| Compound | Space group | System | Theory | Result | experiment |
|---|---|---|---|---|---|
| Ba<sub>4</sub>Zr<sub>3</sub>SnO<sub>12</sub> | P4/mmm | - | PBEsol | a-axis lattice constant 4.173 angstrom; unit cell dimension c 16.61 angstrom; crystal density 6.508 g/cc; average nearest-neighbor distance ⟨d<sub>NN</sub>⟩ 2.247 angstrom; shortest Ba nearest-neighbour distance 2.913 angstrom; d<sub>max</sub> from Ba to its first coordination shell 2.965 angstrom | - |
| HfPtSSe3 | - | sheet | PBEsol | a-axis lattice constant 3.657 angstrom; lattice parameter b 6.014 angstrom; average nearest-neighbor distance ⟨d<sub>NN</sub>⟩ 2.498 angstrom; distance between the outermost atomic planes 3.281 angstrom; shortest S nearest-neighbour distance 2.475 angstrom; d<sub>max</sub> from S to its first coordination shell 2.480 angstrom | - |
| SnNbTe<sub>4</sub> | P-6m2 | 4 GPa | rev-vdW-DF2 | a-axis lattice constant 3.592 angstrom; unit cell dimension c 14.17 angstrom; crystal density 7.572 g/cc; average nearest-neighbor distance ⟨d<sub>NN</sub>⟩ 2.914 angstrom; mean distance between the tin site and the 6 closest atoms 3.046 angstrom | - |
| WSSe | P-6m2 | -1.6% (0001) biaxial strain | PBE+D3(BJ) | a-axis lattice constant 3.161 angstrom; unit cell dimension c 25.07 angstrom; crystal density 9.029 g/cc; average nearest-neighbor distance ⟨d<sub>NN</sub>⟩ 2.452 angstrom; shortest W nearest-neighbour distance 2.402 angstrom; d<sub>max</sub> from W to its first coordination shell 2.521 angstrom | - |
| Sr4Mn3P5 | Amm2 | - | PBE | a-axis lattice constant 18.12 angstrom; lattice parameter b 4.159 angstrom; unit cell dimension c 7.220 angstrom | - |
| NdFeP<sub>3</sub> | Pbcm | - | PBE | a-axis lattice constant 12.03 angstrom; lattice parameter b 5.182 angstrom; unit cell dimension c 5.309 angstrom | - |
| MnFe<sub>2</sub>Co<sub>2</sub> | Fmmm | - | PBEsol | a-axis lattice constant 2.757 angstrom; lattice parameter b 3.978 angstrom; unit cell dimension c 19.80 angstrom; crystal density 8.702 g/cc; average nearest-neighbor distance ⟨d<sub>NN</sub>⟩ 2.409 angstrom; shortest Fe nearest-neighbour distance 2.409 angstrom | - |
| ordered GaP<sub>0.5</sub>As<sub>0.5</sub> | P3m1 | - | PBEsol | a-axis lattice constant 3.909 angstrom; unit cell dimension c 6.446 angstrom; crystal density 4.777 g/cc; average nearest-neighbor distance ⟨d<sub>NN</sub>⟩ 2.381 angstrom | - |
| ScSe | P-3m1 | - | PBE+D3(BJ) | a-axis lattice constant 3.759 angstrom; unit cell dimension c 21.29 angstrom; crystal density 4.740 g/cc; average nearest-neighbor distance ⟨d<sub>NN</sub>⟩ 2.654 angstrom; min. NN distance for Sc 2.588 angstrom | - |
| ordered PtNiGe<sub>0.5</sub>Si<sub>1.5</sub> | Pm | -0.75% strain applied along the [100] axis | PBE | a-axis lattice constant 5.411 angstrom; lattice parameter b 3.514 angstrom; unit cell dimension c 5.952 angstrom; crystal density 9.749 g/cc; average nearest-neighbor distance ⟨d<sub>NN</sub>⟩ 2.350 angstrom; shortest Ni nearest-neighbour distance 2.323 angstrom | - |
| GeSi<sub>3</sub>C<sub>3</sub>Sn | Cm | - | PBEsol | a-axis lattice constant 12.53 angstrom; lattice parameter b 3.398 angstrom; unit cell dimension c 5.878 angstrom; crystal density 4.608 g/cc; average nearest-neighbor distance ⟨d<sub>NN</sub>⟩ 2.004 angstrom; angle β between the conventional lattice vectors a and c 116.1 degrees | - |
| ordered Sc<sub>0.5</sub>Ga<sub>0.25</sub>Al<sub>0.25</sub>N | P3m1 | -1% (0001) biaxial strain | PBEsol | a-axis lattice constant 3.285 angstrom; unit cell dimension c 10.59 angstrom; crystal density 4.072 g/cc; average nearest-neighbor distance ⟨d<sub>NN</sub>⟩ 1.970 angstrom; shortest Ga nearest-neighbour distance 1.968 angstrom; d<sub>max</sub> from Ga to its first coordination shell 1.986 angstrom | - |
| TaWSe<sub>4</sub> | - | 2D sheet, uniaxial strain ε<sub>xx</sub> = +2.4%, x ∥ shortest lattice vector | PBE | a-axis lattice constant 3.485 angstrom; lattice parameter b 5.862 angstrom; average nearest-neighbor distance ⟨d<sub>NN</sub>⟩ 2.568 angstrom; distance between the outermost atomic planes 3.371 angstrom; shortest Ta nearest-neighbour distance 2.599 angstrom; d<sub>max</sub> from Ta to its first coordination shell 2.608 angstrom | - |
| Tl2ClI | Amm2 | -2.4% biaxial strain in the (001) plane | rev-vdW-DF2 | a-axis lattice constant 4.901 angstrom; lattice parameter b 4.417 angstrom; unit cell dimension c 12.63 angstrom; crystal density 6.936 g/cc; average nearest-neighbor distance ⟨d<sub>NN</sub>⟩ 3.156 angstrom; shortest I nearest-neighbour distance 3.263 angstrom | - |
| NiAs-type AuSn | - | - | PBEsol | a-axis lattice constant 4.336 angstrom; unit cell dimension c 5.540 angstrom; crystal density 11.62 g/cc; average nearest-neighbor distance ⟨d<sub>NN</sub>⟩ 2.816 angstrom | a = 4.323, c = 5.523 Å (NiAs (B8) type, powder, X-ray diffraction), density = 11.6 g/cm³ (NiAs type) |
| L12 Ni3Fe | Pm-3m | - | PBE | a-axis lattice constant 3.541 angstrom; crystal density 8.671 g/cc; average nearest-neighbor distance ⟨d<sub>NN</sub>⟩ 2.504 angstrom | a = 3.54 Å (L1_2) |
| ordered W<sub>0.25</sub>Mo<sub>0.75</sub>Se<sub>2</sub> | Imm2 | +0.8% (010) biaxial strain | PBE+D3(BJ) | a-axis lattice constant 3.305 angstrom; lattice parameter b 25.39 angstrom; unit cell dimension c 5.726 angstrom; crystal density 7.625 g/cc; average nearest-neighbor distance ⟨d<sub>NN</sub>⟩ 2.534 angstrom; shortest W nearest-neighbour distance 2.534 angstrom | - |
| ordered GaAs<sub>0.25</sub>Sb<sub>0.75</sub> | Amm2 | +0.5% strain applied along the [010] axis | PBE | a-axis lattice constant 4.318 angstrom; lattice parameter b 8.679 angstrom; unit cell dimension c 12.16 angstrom; crystal density 5.239 g/cc; average nearest-neighbor distance ⟨d<sub>NN</sub>⟩ 2.599 angstrom; shortest As nearest-neighbour distance 2.543 angstrom | - |
| In5P4Sb | R3m | - | PBEsol | a-axis lattice constant 4.242 angstrom; unit cell dimension c 52.21 angstrom; crystal density 5.018 g/cc; average nearest-neighbor distance ⟨d<sub>NN</sub>⟩ 2.568 angstrom; shortest Sb nearest-neighbour distance 2.725 angstrom; d<sub>max</sub> from Sb to its first coordination shell 2.813 angstrom | - |
| Sr<sub>2</sub>ZnS<sub>3</sub> | Pnma | - | PBE | a-axis lattice constant 8.536 angstrom; lattice parameter b 4.094 angstrom; unit cell dimension c 16.51 angstrom; crystal density 3.878 g/cc; average nearest-neighbor distance ⟨d<sub>NN</sub>⟩ 2.572 angstrom; shortest S nearest-neighbour distance 2.337 angstrom | a = 8.458, b = 4.069, c = 16.401 Å (powder, on the paper's own axes) |
| galena (PbS) | - | 6 GPa | r2SCAN | a-axis lattice constant 5.805 angstrom; crystal density 8.124 g/cc; average nearest-neighbor distance ⟨d<sub>NN</sub>⟩ 2.903 angstrom; shortest Pb nearest-neighbour distance 2.903 angstrom; d<sub>max</sub> from Pb to its first coordination shell 2.903 angstrom; volume change -8.280 % | PbS (cubic, Fm-3m) at ambient pressure: density = 7500 kg/m³ (299 K); PbS (galena, Fm-3m) at ambient pressure: a = 5.936 Å |
| ordered Hf<sub>0.5</sub>Zr<sub>0.5</sub>Al<sub>3</sub> | I4mm | - | PBEsol | a-axis lattice constant 3.977 angstrom; unit cell dimension c 17.12 angstrom; crystal density 5.294 g/cc; average nearest-neighbor distance ⟨d<sub>NN</sub>⟩ 2.813 angstrom | - |
| β-PbO<sub>2</sub> | P4<sub>2</sub>/mnm | - | PBE | a-axis lattice constant 5.084 angstrom; unit cell dimension c 3.444 angstrom; crystal density 8.927 g/cc; average nearest-neighbor distance ⟨d<sub>NN</sub>⟩ 2.207 angstrom | a = 4.95 Å, density = 9.63 g/cm³ (β) |
| NaMnO<sub>2</sub> | P-1 | -1% (001) biaxial strain | PBEsol | a-axis lattice constant 2.803 angstrom; lattice parameter b 3.145 angstrom; unit cell dimension c 5.538 angstrom; crystal density 4.333 g/cc; average nearest-neighbor distance ⟨d<sub>NN</sub>⟩ 2.007 angstrom; shortest Na nearest-neighbour distance 2.330 angstrom | unstrained NaMnO2 (β, Pmmn): density = 4.2 g/cm³ |